Computed values

Calculations on MoOF₄ in No. 15 with rVV10 yield a volume of 14.6 Å³ per atom. In the lab, MoOF4 (P21/c) shows a volume of 15.25 Å³/atom (diffraction).
Calculations on cubic Laves phase UAl₂ (+2.4% [001] uniaxial strain) with HSE06 yield a density of states within about 0.2 eV of the Fermi level of 0.330 states/eV per atom, a spin polarisation near the Fermi level of -24.49 % and a largest spin moment on one atom of 2.579 μB.
Calculations on PbSnS2 in Amm2 (+0.5% biaxial strain in the (001) plane) with LDA yield an energy relative to the unstrained cell of 0.490 meV/atom and a mean in-plane stress, positive in tension of 0.716 GPa.
Calculations on CH7P7O4 in Pc with rVV10 yield a volume of 14.7 Å³ per atom.
Calculations on BaCu2Ga5 in Immm with r2SCAN yield a volume of 18.7 Å³ per atom.
Calculations on BaTiP₂ in No. 63 with MACE-MPA-0+D3(BJ) (machine-learned potential) yield a lowest optical phonon at the zone centre (negative if imaginary) of 39.09 cm⁻¹.
Calculations on BaMn₃O₄ in No. 65 with PBEsol yield a density of 5.224 g/cm³, a mean distance to the nearest neighbour of 2.030 Å, a lattice constant a of 5.517 Å, a lattice constant b of 11.09 Å, a lattice constant c of 3.806 Å and a mean distance from the Mn site to its 4 nearest neighbours of 1.938 Å.
Calculations on As2S3 in P21/m (on the lattice of Sb2S3) with SOGGA11 (remark: doubtful) yield an onset of strong absorption (10 per μm) of 1.049 eV.
With PBEsol, we obtain for Fe₁₄AlPb in No. 65 (with the lattice vectors of Fe₁₄AlGe) a density of states within about 0.4 eV of the Fermi level of 0.968 states/eV per atom, a spin polarisation near the Fermi level of 8.65 %, a shear modulus (Hill average) of 101.5 GPa, a Young's modulus (Hill average) of 264.3 GPa, a largest spin moment on one atom of 2.268 μB and a Poisson's ratio (Hill average) of 0.302.
With OFR2, we obtain for MgMnZn2N in P4/mmm (on the lattice of MgMnNi2N) a computed band gap of 0.00 eV.
Calculations on C₁₈H₁₂Br₄ in No. 2 ((001) in-plane biaxial strain of +1.2%) with r2SCAN+D3(BJ) (remark: doubtful) yield an electron effective mass of 0.72 electron masses.
Calculations on NiSi₂P₃ in No. 8 (Cm configuration) with AM05 yield a formation energy of -0.23 eV per atom.
Calculations on Be4Mg2SeTe5 in Cm (at 3 GPa) with PET-MAD-S 1.6 (machine-learned potential) yield a volume of 23.7 Å³ per atom.
Calculations on Ti3VB4 in Cm with TM yield a density of states within about 0.2 eV of the Fermi level of 0.481 states/eV per atom.
Calculations on Cs2CoF5 in P4/mmm with LDA yield a magnetic moment of 0.00 μB per atom.
Calculations on W2MoCo3 in Pmm2 with r2SCAN yield a formation energy of 0.31 eV per atom.
With SevenNet-0 (machine-learned potential), we obtain for Y₅Ge₃ in No. 193 a volume of 25.5 Å³ per atom.
Calculations on CrPd9Ag2 in P4/mmm (spins ferromagnetic) with PBEsol yield a volume of 14.7 Å³ per atom.
With rSCAN, we obtain for YBiO₃ in No. 164 a hole mass (harmonic mean over directions) of 0.980 m_e.
With BEEF-vdW, we obtain for Mo5Ge in Cmmm (remark: doubtful: the average over energy may be far from the value at the Fermi level itself, and can even change the other way) a density of states within about 0.2 eV of the Fermi level of 0.874 states/eV per atom.
Calculations on Pt₂NiSn in No. 123 with PBEsol yield a volume of 15.0 Å³ per atom.
Calculations on Ag₂CdGeSeTe₃ in No. 1 with r2SCAN (remark: doubtful: a label or description may not fit the structure that was computed) yield a volume of 30.7 Å³ per atom.
Calculations on Li₇In in No. 2 with r2SCAN yield a bulk modulus of 19 GPa.
Calculations on Fe₆InGe in No. 123 with HSE06 (remark: doubtful: it relaxed to a cell whose proportions differ from the given one's by over 8%) yield a magnetic moment of 2.22 μB per atom.